WC gives the (110) face of B2 OsZr (t_film = 13.9 Å) a density of states within about 0.2 eV of the Fermi energy of 0.612 states/eV per atom.

r2SCAN gives the (111) face of Co3Mo (Pm-3m, #221) (t_film = 6.1 Å) (remark: doubtful) a work function Φ of 5.02 eV.

PW91 predicts that a neutral Li interstitial (Li_i) in O2Si (P1, #1) (supercell of 24 atoms, under silicon-rich conditions) (remark: doubtful: it includes the strain energy of another functional's geometry) has an energy of formation of 1.12 eV.

Measurements on GaTe0.5Se0.5 (alloy, monoclinic, C2/m) find a band gap of 1.8 eV (nanostructure, photoluminescence). HSE06@PBE predicts that ordered GaTe0.5Se0.5 (P6_3mc, #186) has a theoretical largest Eg near the Fermi energy of 1.073 eV and a theoretical E_LUMO − E_HOMO of 1.073 eV.

PBE predicts that the (11-20) surface of WMoN2 (P3m1) (5.9 Å film) has a VBM depth below vacuum of 4.13 eV.

PBE+D4 gives a neutral As interstitial in wurtzite AlAs (P63mc) (36-atom cell) (remark: doubtful) a net spin magnetization integrated over the cell of 0.499 μB and a largest on-site spin moment of 0.147 μB.

When AgO4Re (I41/a) is measured, the volume is 14.18 Å³/atom (297 K, diffraction). MACE-MPA-0 (machine-learned potential) predicts that scheelite-type AgO4Re has a volume per atom of 15.8 A^3/atom.

PET-MAD-S 1.6 (machine-learned potential) gives the (11-20) face of AsGaInN (R3m, #160) (t_film = 3.7 Å) a specific surface energy of 0.56 J m-2.

PBE gives the (100) face of O4TaTi (I-4m2, #119) (t_film = 7.9 Å) a mean distance to the closest neighbouring atom of 1.914 Å, a slab thickness between the outermost nuclei of 6.308 Å and a shortest nearest-neighbor distance of 1.852 Å.

HSE06@PBE predicts that the (010) surface of Si3Ge (Imm2) (19.3 Å film, hydrogen-capped) has a theoretical band-gap energy of 1.04 eV.

EAM (force field) predicts that Co5Ni4Pd (P3m1, #156) has a C44 of 53.57 GPa and a ν_VRH of 0.338.

Experiment gives the (110) surface of AlSb (F-43m) an electron affinity of 3.6 eV ((110) face, photoelectric threshold minus the band gap). PBE gives the (110) face of zinc-blende AlSb (t_film = 19.8 Å) an electron affinity (EA) of 4.12 eV.